When CaMg2Sb2 in P-3m1 is calculated with r²SCAN, the cell volume per atom is 28.5 Å³/atom. In the lab, CaMg2Sb2 (P-3m1) shows a volume of 28.51 Å³/atom (diffraction).
We ran r²SCAN on Cu2Ga2Se3S in C2 and found that its ΔHf is -0.60 eV per atom.
We ran r²SCAN+rVV10 on LaN2 in C2/c and found that its magnetization M is 0.00 Bohr magnetons per atom.
When argutite (germanium oxide) is calculated with r²SCAN, the ρ_calc is 6.22 g cm⁻³, the energy relative to competing phases is -472 meV per atom and the cohesive energy of the solid is 5.00 eV per atom. In the lab, GeO2 (P42/mnm) shows a density of 6.279 g/cm³ (rutile structure, 298 K) and a cohesive energy of 340.9 kcal/mol (rutile).
When carlfriesite (CaTe3O8) is calculated with r²SCAN, the shear modulus of elasticity is 46 GPa and the Young's modulus E is 112 GPa.
When ScV2Ga4 in I4/mmm is calculated with r²SCAN, the ρ_calc is 6.45 g cm⁻³, the energy relative to competing phases is -66 meV per atom, the cohesive energy of the solid is 4.04 eV per atom and the DOS(EF) is 0.42 per eV per atom.
When NaY(PO4)F in C2/m is calculated with r²SCAN, the ΔHf is -3.21 eV per atom.
We ran r²SCAN on hexagonal ZrO in P-62m and found that its V_avg (vs. Li, lower cutoff 0.05 V) is 0.28 V, its capacity for lithium uptake on discharge to 0.05 V is 158 mAh/g and its ΔV/V (Li half-cell, discharged to 0.05 V) is 38 %.